First-principles data

## tetragonal Al3NiRhPt (P4mm), ε_[110] = +2.4%, uniaxial
SevenNet-l3i5 (machine-learned potential) results
average volume per atom: 13.6 Å3/atom

## trigonal FeMn2Sr3O9 (P3m1)
MACE-MPA-0 (machine-learned potential) results
average volume per atom: 11.9 Å3/atom

## trigonal Al4Ga2P3As3 (P3m1)
DFT (PBEsol) results
average volume per atom: 21.6 Å3/atom

## monoclinic Ag2MgSiS2Se2 (C2)
DFT-LDA results
average volume per atom: 22.2 Å3/atom

## GaSe (Fm-3m)
rev-vdW-DF2 results
average volume per atom: 20.9 Å3/atom
measured: GaSe (P63/mmc): volume 24.13 Å³/atom (diffraction)

## tetragonal AlGaSe2 (I4/mcm), +1.5% (001) biaxial strain
DFT (PBEsol) results
average volume per atom: 22.9 Å3/atom

## monoclinic germanium (C2/m)
DFT-LDA results
average volume per atom: 22.7 Å3/atom
measured: Ge (Fd-3m): volume 22.64 Å³/atom (298 K, diffraction)

## triclinic CsH5P2O8 (P-1), +3% (100) biaxial strain
PET-OMat-S+D3(BJ) (machine-learned potential) results
average volume per atom: 12.6 Å3/atom
measured: unstrained CsH5P2O8 (P-1): volume 12.22 Å³/atom (diffraction)

## rhombohedral ZnCaSSe (R3m)
PET-MAD-S 1.6 (machine-learned potential) results
average volume per atom: 26.9 Å3/atom

## cubic AlPdTcTi (F-43m)
vdW-DF2 results
average volume per atom: 15.8 Å3/atom

## hexagonal TaLiO2 (P-6m2)
DFT (PBEsol) results
average volume per atom: 10.0 Å3/atom

## tetragonal Pd2BaSb2 (I4/mmm), ε_[100] = +1.2%, uniaxial
MS-B86bl results
average volume per atom: 25.0 Å3/atom

## hexagonal TiNb4C3 (P6_3/mmc)
DFT (PBEsol) results
average volume per atom: 12.9 Å3/atom

## monoclinic Ga2F3 (C2/m), at 16 GPa
HSE06 hybrid DFT results
average volume per atom: 11.9 Å3/atom

## orthorhombic CuCo2Zr3 (Cmmm)
EAM (force field) results
average volume per atom: 16.1 Å3/atom

## CdHgS2 (Pna21), -0.75% biaxial strain in the (001) plane
DFT (PBEsol) results
average volume per atom: 24.8 Å3/atom

## triclinic ZnAg2SiSSe3 (P1)
HSE06 hybrid DFT results
average volume per atom: 23.5 Å3/atom

## orthorhombic PbAlCo (Pnma)
PET-OMat-S (machine-learned potential) results
average volume per atom: 18.0 Å3/atom

## 4H-silicon carbide, initial space group P63mc, form 1
Tersoff (force field) results
average volume per atom: 10.1 Å3/atom
measured: SiC (R3m): volume 10.33 Å³/atom (diffraction)

## rhombohedral In3Cs3As2 (R-3m)
PET-MAD-S 1.6 (machine-learned potential) results
average volume per atom: 34.9 Å3/atom

## hexagonal PtRu9 (P-6m2), at 5 GPa
DFT (PBEsol) results
average volume per atom: 13.3 Å3/atom

## monoclinic SnMn16Ge (C2/m)
DFT (PBEsol) results
average volume per atom: 11.1 Å3/atom

## trigonal AlIn5As6 (P3m1)
PET-OMAD-S (machine-learned potential) results
average volume per atom: 27.3 Å3/atom

## rhombohedral Zn3HgS3Te (R3m)
PET-OMat-S (machine-learned potential) results
average volume per atom: 23.7 Å3/atom

## LiZrRhPb (F-43m)
rVV10 results
average volume per atom: 18.1 Å3/atom

## tetragonal AlCo2Ta2 (P4/mbm), +3% (001) biaxial strain
r2SCAN meta-GGA results
average volume per atom: 14.6 Å3/atom

## tetragonal Al2Pd2La (P4/nmm), +1.5% (001) biaxial strain
r2SCAN meta-GGA results
average volume per atom: 19.9 Å3/atom

## tetragonal calcium orthogermanate (I4/mmm), at 16 GPa
HSE06 hybrid DFT results
average volume per atom: 10.7 Å3/atom
measured: Ca2GeO4 (Pnma) at ambient pressure: volume 14.46 Å³/atom (295 K, diffraction)

## tetragonal YbFCl (P4/nmm)
WC results
average volume per atom: 17.0 Å3/atom

## trigonal Zn2Au2Ca3Sb4 (P-3m1), +2.4% (0001) biaxial strain
r2SCAN meta-GGA results
average volume per atom: 26.5 Å3/atom

## SrCuAs (P4/nmm)
PBEsol0 results
average volume per atom: 21.4 Å3/atom

## trigonal ZrYSbO6 (P312)
r2SCAN meta-GGA results
average volume per atom: 13.3 Å3/atom